Compound & Symmetry & System & Theory & Remark & Result & lab value \\
\hline
SrCaMg4Al4N8 & P1 & +1.5% biaxial strain in the (001) plane & HSE06 & - & mean atomic volume 12.4 Å3/atom & - \\
CsVBr₆ & F4̄3m, cubic & on the lattice of CsVCl6 & HSE06 & - & theoretical energy gap 1.18 eV & - \\
HfPd₂Se₆ & C2/m, monoclinic & on the lattice of PtPd2Se6 & r²SCAN-L & - & DOS within ~0.2 eV of E_F 0.369 states/eV per atom & - \\
Ni₂In₃Bi & Fmm2, orthorhombic & - & BEEF-vdW & - & mean atomic volume 20.4 Å3/atom & - \\
MgGeO3 & Pbca & -2.25% biaxial strain in the (001) plane & CAM-B3LYP & - & theoretical energy gap 8.47 eV & unstrained MgGeO3 (Pbca): optical gap 5.68 eV (polycrystal, 295 K, diffuse reflectance) \\
FeAl₅ & P6̄2m, hexagonal & - & SCAN+rVV10 & doubtful & mean atomic volume 14.1 Å3/atom & - \\
Cu3AgZn2Si2S8 & C2 & - & PET-OMAD-S (machine-learned potential) & - & lowest q = 0 optical phonon frequency ν_opt (minus sign if imaginary) 47.92 cm⁻¹ & - \\
C₁₀H₆Te₂ & P1̄, triclinic & at 0.5 GPa & HSE12 & - & theoretical energy gap 2.90 eV & - \\
CO₂ & Pbcn, orthorhombic & - & HSE06+D3 & - & electron effective mass m* 0.71 m₀ & - \\
TiPt₃SiGe & P6̄m2, hexagonal & - & r2SCAN & - & formation energy per atom -0.39 eV atom⁻¹ & - \\
RhInCu2 & Pmm2 & on the lattice of RhAgCu2 & r²SCAN+SOC & - & DOS within ~0.2 eV of E_F 0.443 states/eV per atom & - \\
HfSnPt₂S₈ & P2/m, monoclinic & - & r²SCAN+rVV10 & - & formation energy per atom -0.84 eV atom⁻¹ & - \\
TaNbV2O6 & R3 & no spin & BLYP & - & theoretical energy gap 0.00 eV & - \\
FePdSe₄ & P2₁/c, monoclinic & - & HSE06 & - & theoretical energy gap 0.00 eV & - \\
Al₂GeSe & I4̄2d, tetragonal & at 4 GPa & DD-RSH-CAM & - & theoretical lowest direct band-gap energy E_dir 1.891 eV & - \\
Co₃NP & Cmcm, orthorhombic & - & r2SCAN & - & bulk modulus K 266 GPa & - \\